| Formula | Space group | Case | Theory | Remark | Debye temperature from elastic wave velocities [K] | lab value |
|---|---|---|---|---|---|---|
| strontium carbonate (SrCO3) | Imm2 | - | DFT-PBEsol | - | 302.4 | - |
| Al5As4Sb | I-4m2 | - | DFT-PBEsol | - | 354.3 | - |
| Bi6Mg4O13 | Amm2 | - | DFT-PBEsol | - | 269.1 | - |
| ZnNiBa | P-6m2 | - | DFT-PBEsol | - | 197.7 | - |
| ZrYSb2 | R-3m | - | DFT-PBEsol | - | 276.3 | - |
| TaAu5 | Cmmm | - | DFT-PBEsol | - | 180.0 | - |
| Ga3AlCr | R-3m | - | DFT-PBEsol | - | 460.7 | - |
| Al2Na2P2S | C2/m | - | DFT-PBEsol | - | 380.2 | - |
| löllingite (iron diarsenide) | - | pressurized to 8 GPa | DFT-PBEsol | - | 560.7 | FeAs2 (Pnnm) at ambient pressure: Debye temperature = 510 K (single crystal, calorimetric, specific heat) |
| Al3InP2Sb2 | P3m1 | - | DFT-PBEsol | - | 314.4 | - |
| MoY2O2 | I4/mmm | - | DFT-HSE06 | not the ground state | 346.9 | - |
| Fr6Te2SeS | P3 | - | PET-MAD-S 1.6 (machine-learned potential) | - | 80.58 | - |
| GaAuBe2Se4 | I-42m | - | PBEsol+D3(BJ) | - | 272.0 | - |
| AlW2 | I4/mmm | - | DFT-HSE06 | - | 366.3 | - |
| NaBaSF | P4/nmm | - | DFT-PBEsol | - | 280.9 | - |
| K2CdGeCl6 | R3 | - | DFT-PBEsol | - | 181.1 | - |
| AgCaO2 | C2/m | - | DFT-PBEsol | - | 398.4 | - |
| AlGaIn3As5 | Cm | - | DFT-PBEsol | - | 274.2 | - |
| Sn2GeSi | C2/m | - | GFN1-xTB (tight binding) | - | 242.3 | - |
| Cs2LiGaCl6 | P-3m1 | - | DFT-PBEsol | - | 160.2 | - |
| FeNbHf | Imma | - | DFT-PBEsol | - | 318.4 | - |
| InLu3Mg2 | P-3m1 | - | DFT-PBEsol | - | 223.6 | - |
| Ga5P4Sb | Cm | - | GFN1-xTB (tight binding) | - | 334.5 | - |
| ZnTi2Ge | P4/mmm | - | HSEsol | - | 484.8 | - |
| YTaN2 | R-3m | - | DFT-HSE06 | - | 565.8 | - |
| Zn5S2Te3 | Imm2 | - | Stillinger-Weber (force field) | - | 282.5 | - |
| SrNa2SiO4 | I-42m | - | DFT-PBEsol | - | 386.2 | - |
| AgCs2Cl | P4/mmm | - | DFT-PBEsol | - | 137.3 | - |
| Au6In | C2/m | - | PET-OMAD-S (machine-learned potential) | - | 137.5 | - |
| MgBeSe2 | P-4m2 | - | DFT (LDA) | - | 319.6 | - |
| Rh2Sn3Si | Fmm2 | - | DFT-PBEsol | - | 313.7 | - |
| MoWNb2C4 | Cm | - | DFT-PBEsol | - | 639.3 | - |